Task: estimate the PBEsol result for NiPd5 (P4/mmm).
Answer: magnetic moment per atom 0.4 μ_B/atom

Task: estimate the r2SCAN-L result for NiFeSe2 (P-4m2) (remark: not the ground state).
Answer: magnetic moment per atom 0.7 μ_B/atom

Q: What does PBEsol give for SrIr2O6 (P-31m) (+3.6% shear strain between [11-20] and [1-100])?
A: The magnetic moment per atom is 0.0 μ_B/atom.

Q: What does r²SCAN give for GeIrMn2 (P4/mmm)?
A: The magnetic moment per atom is 1.8 μ_B/atom.

Q: What does LAK give for AgTi (Pmma)?
A: The magnetic moment per atom is 0.7 μ_B/atom.

Task: estimate the PBEsol result for AsMn3Rh (P-4m2).
Answer: magnetic moment per atom 0.0 μ_B/atom

Q: What does AM05+SOC give for CaO6Pb2Ru (R-3)?
A: The magnetic moment per atom is 0.1 μ_B/atom.

Task: estimate the PBEsol result for CCo3Sc (Pm-3m) (lattice parameters set to ScRh3C values).
Answer: magnetic moment per atom 0.5 μ_B/atom

Task: estimate the PBEsol result for Ti3InO (Pm-3m).
Answer: magnetic moment per atom 0.3 μ_B/atom

Q: What does r²SCAN give for FeIn2Mn (Fm-3m)?
A: The magnetic moment per atom is 1.5 μ_B/atom.

Task: estimate the r2SCAN+rVV10 result for Al2Co4GaSn (Pmmm).
Answer: magnetic moment per atom 0.3 μ_B/atom

Q: What does r²SCAN give for Cu3Fe2InS6 (C2) (remark: not the ground state)?
A: The magnetic moment per atom is 0.7 μ_B/atom.

Q: What does r²SCAN give for FeMgO2 (P4/mmm) (remark: doubtful: the run may have ended in a false, metastable or unconverged electronic or spin state)?
A: The magnetic moment per atom is 1.0 μ_B/atom.

Q: What does PBEsol+SOC give for Al2RuTi (Fm-3m)?
A: The magnetic moment per atom is 0.1 μ_B/atom.

Task: estimate the HSE06 result for GaGeMn (P4/nmm) (under +2.25% shear between [110] and [001]).
Answer: magnetic moment per atom 1.3 μ_B/atom
Measurements on unstrained GaGeMn (P4/nmm) find a net moment of 0.553 μB/atom (at 4.2 K, from the saturation magnetisation).

Task: estimate the r2SCAN+rVV10 result for HfSe10V4 (P-3m1).
Answer: magnetic moment per atom 0.3 μ_B/atom